Compound, Space group, Case, Theory, Remark, Result, measured
GaBi, R-3m, -, r²SCAN+SOC, -, cell volume per atom 26.9 Å3/atom, -
In5GaN6, R3, -, GFN1-xTB (tight binding), without LO-TO splitting, highest optical phonon frequency at Γ 437 cm⁻¹, -
VTaC2, P4/mmm, -, AM05, -, compression modulus 331 GPa, -
HfV3, P4/mmm, -, TPSS, -, density of electronic states g(E) within roughly 0.2 eV on either side of the Fermi level 1.545 states/eV per atom; mean Fermi speed 2.901 10⁵ m/s, -
Sc4AlGaN6, C2/m, -, r2SCAN, without LO-TO splitting, highest optical phonon frequency at Γ 679 cm⁻¹, -
ZrSn2O, Cmmm, -, PBEsol, -, calculated bandgap energy 0.00 eV, -
SnSi5C6, R3, -2.25% uniaxial strain along [1-100], PET-OMat-S (machine-learned potential), -, E_strained − E_unstrained 7.369 meV atom⁻¹; uniaxial tensile stress (negative in compression) -9.398 GPa, -
Ge2SbGaTe5, P3m1, -1.5% biaxial strain in the (0001) plane, rev-vdW-DF2, -, "density of electronic states g(E) within roughly 0.2 eV on either side of the Fermi level 0.333 states/eV per atom; E_strained − E_unstrained 2.941 meV atom⁻¹; average in-plane normal stress (+ tensile, − compressive) -1.086 GPa", -
Ba4MnFeO6, Cc, -, PBE+U, -, cell volume per atom 18.2 Å3/atom, -
L1₀-ordered AgAu, -, -1% uniaxial strain along [100], r2SCAN, -, cell volume per atom 17.4 Å3/atom, -
GeSnCl4, -, two-dimensional (2D) nanosheet, PBEsol, -, calculated bandgap energy 2.29 eV, -
Cd2Zn2Se3Te, Cm, -3% biaxial strain in the (001) plane, r2SCAN, -, longest center-to-vertex distance in the Zn coordination polyhedron 2.599 Å; strain perpendicular to the (001) plane 3.095 %, -
Sb2Se2Te, -, "two-dimensional (2D) nanosheet, +2.25% uniaxial strain in its plane, at right angles to a shortest lattice vector, other dimensions held", HSE06@PBE, -, ionisation energy 5.77 eV, -
zinc-blende AlP, F-43m, "+1.5% uniaxial strain along [001], other dimensions held", BLYP+D3(BJ), -, calculated Eg^dir 3.576 eV, "unstrained AlP (cubic, F-43m): smallest direct gap 3.6 eV (4.2 K, at Γ point)"
HfZrSiGeO8, Imm2, -, PBEsol, -, cell volume per atom 10.6 Å3/atom, -
NaSbTe2, R-3m, -, LDA, -, cell volume per atom 29.8 Å3/atom, -
FeAl, Pm-3m, +2.4% biaxial strain in the (001) plane, r2SCAN, doubtful, cell volume per atom 11.8 Å3/atom, unstrained FeAl (Pm-3m): volume 12.32 Å³/atom (diffraction)
K2NaNi2O4, C2/c, -, PBE+U, -, ΔHf -1.32 eV per atom, -
WVS2Se2, P3m1, +1.2% biaxial strain in the (0001) plane, rev-vdW-DF2, -, strain perpendicular to the (0001) plane -0.500 %, -
Cd3ZnSe4, P-43m, -, LDA, -, Voigt-Reuss-Hill Poisson ratio ν_VRH 0.374; isotropic aggregate VP 3.898 km/s; transverse acoustic velocity vT in polycrystalline form 1.751 km/s; θD^el 198.3 K, -
4H-ZnS, -, -1.6% biaxial strain in the (0001) plane, PBE, -, softest optical mode frequency at q = 0 (negative if unstable) 55.36 cm⁻¹; mean high-frequency relative permittivity 5.959; polarization-averaged long-wavelength refractive index 2.441; birefringence (ne − no) 0.040, "unstrained ZnS (phase not stated): electronic permittivity 5.13 (square of refractive index); unstrained ZnS (wurtzite, P63mc): size of the birefringence 0.02; unstrained ZnS (β, F-43m): refractive index 2.36 (single crystal, at 600 nm)"
ScSi2TaO8, I-4m2, +0.75% biaxial strain in the (110) plane, PBEsol, -, electron band mass 1.51 mₑ, -
LuNbO4, P-4m2, -, B3LYP, -, calculated Eg^dir 3.775 eV, -
RhCo, R-3m, -, PBE, -, a-axis lattice constant 2.648 Å; cell parameter along the c axis 12.74 Å; ρ_calc 10.42 g/cc; mean distance to the closest neighbouring atom 2.616 Å; min. Rh–1NN distance 2.616 Å; longest center-to-vertex distance in the Rh coordination polyhedron 2.648 Å, -